At the PBEsol level, Hf2Pt3 (space group No. 139) shows a mean atomic volume of 17 Å3/atom.
According to PBEsol, AsC2InMo4 (space group No. 187) has a mean atomic volume of 14 Å3/atom.
According to MS-B86bl, Co3RhSi8 (space group No. 221) has a mean atomic volume of 13 Å3/atom.
According to r2SCAN+D3(BJ)-ATM, ordered In0.75Al0.25P0.75As0.25 (space group No. 38) (-1.2% isotropic strain within the (010) plane) has a mean atomic volume of 24 Å3/atom.
At the r2SCAN+D3(BJ) level, S3Sb2 (space group No. 2) shows a mean atomic volume of 28 Å3/atom. In experiments on S3Sb2 (Pnma), the volume is 24.25 Å³/atom (173 K, diffraction).
According to vdW-DF2, B2NP (space group No. 115) (+1.2% isotropic strain within the (110) plane) has a mean atomic volume of 9 Å3/atom.
According to HSE06, Al3Ru3W2 (space group No. 38) has a mean atomic volume of 14 Å3/atom.
According to SOGGA, ZnBeAsH (space group P3m1) has a mean atomic volume of 12 Å3/atom.
At the PBE0-1/3 level, ordered Rb1.5K0.5O (space group No. 115) shows a mean atomic volume of 25 Å3/atom.
According to r2SCAN, Y2ZnIn (space group P4/mmm) (+1.2% uniaxial strain along [001]) has a mean atomic volume of 25 Å3/atom.
At the MACE-MPA-0 (machine-learned potential) level, ordered BaAl1.5Ga0.5O4 (space group No. 1) shows a mean atomic volume of 16 Å3/atom.
At the r2SCAN level, Cd2STe (space group P-4m2) (+1.2% uniaxial strain along [100]) shows a mean atomic volume of 30 Å3/atom.
According to r2SCAN, PtAgCuAl3 (space group Pmm2) has a mean atomic volume of 17 Å3/atom.
According to PBEsol, Ca2MgRh3 (space group No. 166) has a mean atomic volume of 18 Å3/atom.
At the HSE06 level, Ag4MgTi (space group No. 65) shows a mean atomic volume of 17 Å3/atom.
At the r2SCAN+rVV10 level, Ga2O3 (space group No. 60) (under uniaxial strain of +2% in the [001] direction) shows a mean atomic volume of 9 Å3/atom. Experiment gives unstrained Ga2O3 (C2/m) a volume of 10.44 Å³/atom (273 K, diffraction).